Calculated properties

At the DFT (PBEsol) level, Heusler Ni2MnSn [Fm-3m] shows a lattice constant a of 5.963 Å, a density of 9.119 g/cm³ and a mean distance to the nearest neighbour of 2.582 Å. Experiment gives it a = 6.05 Å (L2_1 Heusler).
According to DFT (PBE), monoclinic LaYRu<sub>4</sub>Sb<sub>4</sub> [C2/m] has a lattice constant a of 11.93 Å, a lattice constant b of 4.437 Å, a lattice constant c of 8.868 Å, a density of 8.532 g/cm³, a mean distance to the nearest neighbour of 2.746 Å and a β of the conventional cell of 111.8 °.
At the DFT (PBE) level, monoclinic PdNi<sub>3</sub>GeSi<sub>3</sub> [Pm] (-1% uniaxial strain along [010]) shows a lattice constant a of 5.393 Å, a lattice constant b of 3.360 Å, a lattice constant c of 5.881 Å, a density of 6.846 g/cm³, a mean distance to the nearest neighbour of 2.344 Å and a shortest distance from Si to its first shell of neighbours of 2.260 Å.
At the DFT (PBE) level, trigonal CSi<sub>3</sub> [P3m1] (+0.5% uniaxial strain along [0001]) shows a lattice constant a of 3.406 Å, a lattice constant c of 5.931 Å, a density of 2.682 g/cm³, a mean distance to the nearest neighbour of 2.037 Å, a shortest distance from Si to its first shell of neighbours of 1.930 Å and a longest distance from Si to its first shell of neighbours of 2.370 Å.
At the DFT (r2SCAN) level, NaLiMg2F6 [Amm2] (-1% biaxial strain in the (100) plane) shows a lattice constant a of 7.283 Å, a lattice constant b of 2.909 Å, a lattice constant c of 9.505 Å, a density of 3.175 g/cm³, a mean distance to the nearest neighbour of 1.996 Å and a shortest distance from Li to its first shell of neighbours of 1.977 Å.
At the DFT (PBEsol) level, alpha-cristobalite SiO<sub>2</sub> [P4<sub>1</sub>2<sub>1</sub>2] shows a lattice constant a of 5.031 Å, a lattice constant c of 7.015 Å, a density of 2.247 g/cm³ and a mean distance to the nearest neighbour of 1.619 Å. As measured, it has a = 4.97, c = 6.94 Å (low-cristobalite) and a density of 2.26 g/cm³ (cristobalite, X-ray density, phase in fly ash sintered at 1200 C, X-ray diffraction).
According to DFT (PBE), orthorhombic Hg<sub>2</sub>ZnTe<sub>3</sub> [Imm2] has a lattice constant a of 4.585 Å, a lattice constant b of 13.76 Å, a lattice constant c of 6.510 Å, a density of 6.869 g/cm³, a mean distance to the nearest neighbour of 2.748 Å and a shortest distance from Te to its first shell of neighbours of 2.677 Å.
At the DFT (r2SCAN) level, orthorhombic VNb<sub>2</sub>TaO<sub>8</sub> [Cmm2] (-1.5% biaxial strain in the (001) plane) shows a lattice constant a of 6.601 Å, a lattice constant b of 6.661 Å, a lattice constant c of 6.216 Å, a density of 6.631 g/cm³, a mean distance to the nearest neighbour of 1.983 Å and a shortest distance from V to its first shell of neighbours of 1.997 Å.
At the DFT (r2SCAN) level, orthorhombic W<sub>2</sub>MoO<sub>9</sub> [Cmmm] shows a lattice constant a of 7.404 Å, a lattice constant b of 12.80 Å, a lattice constant c of 3.804 Å, a density of 5.598 g/cm³, a mean distance to the nearest neighbour of 1.902 Å and a shortest distance from O to its first shell of neighbours of 1.899 Å.
At the PBE+D3(BJ) level, hexagonal MoVS<sub>4</sub> [P-6m2] shows a lattice constant a of 3.143 Å, a lattice constant c of 11.81 Å, a density of 4.520 g/cm³, a mean distance to the nearest neighbour of 2.369 Å, a shortest distance from V to its first shell of neighbours of 2.342 Å and a longest distance from V to its first shell of neighbours of 2.342 Å.
At the DFT (PBEsol) level, tetragonal BaTi<sub>3</sub>O<sub>6</sub> [P4/mmm] shows a lattice constant a of 3.921 Å, a lattice constant c of 7.638 Å, a density of 5.330 g/cm³ and a mean distance to the nearest neighbour of 2.065 Å.
According to DFT (PBEsol), C54-TiSi<sub>2</sub> (at 6 GPa) has a lattice constant a of 4.702 Å, a lattice constant b of 8.064 Å, a lattice constant c of 8.417 Å, a density of 4.330 g/cm³, a mean distance to the nearest neighbour of 2.497 Å and a shortest distance from Si to its first shell of neighbours of 2.491 Å. Experiment gives TiSi2 (Fddd) a = 4.8, b = 8.268, c = 8.552 Å (diffraction, on the paper's own axes). Experiment gives TiSi2 (Fddd) at ambient pressure a density of 4 g/cm³ (300 K).
At the DFT (PBE) level, tetragonal SnSiO<sub>4</sub> [P-42<sub>1</sub>m] (+1.5% biaxial strain in the (001) plane) shows a lattice constant a of 4.593 Å, a lattice constant c of 5.927 Å, a density of 5.598 g/cm³, a mean distance to the nearest neighbour of 1.845 Å, a shortest distance from Si to its first shell of neighbours of 1.803 Å and a longest distance from Si to its first shell of neighbours of 1.953 Å.
At the PBE+U level, orthorhombic CuNiMnO<sub>4</sub> [Cmcm] shows a lattice constant a of 5.635 Å, a lattice constant b of 8.850 Å and a lattice constant c of 6.176 Å.
At the DFT (PBE) level, tetragonal NaLaW<sub>2</sub>O<sub>8</sub> [I-4] (+2% uniaxial strain along [001]) shows a lattice constant a of 5.395 Å, a lattice constant c of 11.97 Å, a density of 6.269 g/cm³, a mean distance to the nearest neighbour of 1.932 Å, a shortest distance from Na to its first shell of neighbours of 2.592 Å and a longest distance from Na to its first shell of neighbours of 2.616 Å.
At the DFT (r2SCAN) level, hexagonal Y<sub>5</sub>Si<sub>3</sub> [P6<sub>3</sub>/mcm] shows a lattice constant a of 8.454 Å, a lattice constant c of 6.398 Å, a density of 4.435 g/cm³, a mean distance to the nearest neighbour of 2.945 Å, a shortest distance from Y to its first shell of neighbours of 2.909 Å and a longest distance from Y to its first shell of neighbours of 3.805 Å. Experiment gives it a = 8.4, c = 6.3 Å (D8_8) and a density of 4.5 g/cm³ (D8_8).
At the DFT (PBEsol) level, Hf3Ti2Ga3 [P63/mcm] (-1.6% biaxial strain in the (0001) plane) shows a lattice constant a of 7.659 Å, a lattice constant c of 5.434 Å, a density of 10.11 g/cm³, a mean distance to the nearest neighbour of 2.687 Å, a shortest distance from Hf to its first shell of neighbours of 2.682 Å and a longest distance from Hf to its first shell of neighbours of 3.283 Å.
According to DFT (PBEsol), a sheet of TiBr3 (+0.75% uniaxial strain along a shortest lattice vector) has a lattice constant a of 6.268 Å, a lattice constant b of 10.91 Å, a mean distance to the nearest neighbour of 2.527 Å, a height between the outermost atoms of 3.074 Å, a shortest distance from Br to its first shell of neighbours of 2.509 Å and a longest distance from Br to its first shell of neighbours of 2.583 Å.
According to DFT (PBEsol), PdAu [R-3m] (+1.6% biaxial strain in the (0001) plane) has a lattice constant a of 2.863 Å, a lattice constant c of 13.51 Å, a density of 15.76 g/cm³, a mean distance to the nearest neighbour of 2.793 Å, a shortest distance from Pd to its first shell of neighbours of 2.793 Å and a longest distance from Pd to its first shell of neighbours of 2.863 Å.
According to DFT (PBEsol), rhombohedral In<sub>3</sub>Ga<sub>2</sub>Sb<sub>5</sub> [R3m] has a lattice constant a of 4.499 Å, a lattice constant c of 55.15 Å, a density of 5.630 g/cm³, a mean distance to the nearest neighbour of 2.719 Å, a shortest distance from Sb to its first shell of neighbours of 2.650 Å and a longest distance from Sb to its first shell of neighbours of 2.821 Å.
At the DFT (r2SCAN) level, orthorhombic Pd<sub>2</sub>SnGe [Pmn2<sub>1</sub>] shows a lattice constant a of 3.630 Å, a lattice constant b of 6.155 Å, a lattice constant c of 6.371 Å, a density of 9.431 g/cm³, a mean distance to the nearest neighbour of 2.579 Å and a shortest distance from Sn to its first shell of neighbours of 2.677 Å.
At the PBE+U level, LiBaMnF6 [Cc] shows a lattice constant a of 5.252 Å, a lattice constant b of 9.497 Å, a lattice constant c of 11.17 Å and a β of the conventional cell of 91.40 °.
According to DFT (PBEsol), trigonal HfTi<sub>2</sub>C<sub>2</sub>N [P-3m1] has a lattice constant a of 3.096 Å, a lattice constant c of 7.577 Å, a density of 8.242 g/cm³ and a mean distance to the nearest neighbour of 2.166 Å.
At the PBE+U level, monoclinic BaFe<sub>2</sub>Ga<sub>2</sub>O<sub>7</sub> [C2/c] shows a lattice constant a of 13.97 Å, a lattice constant b of 9.602 Å, a lattice constant c of 5.890 Å and a β of the conventional cell of 105.0 °.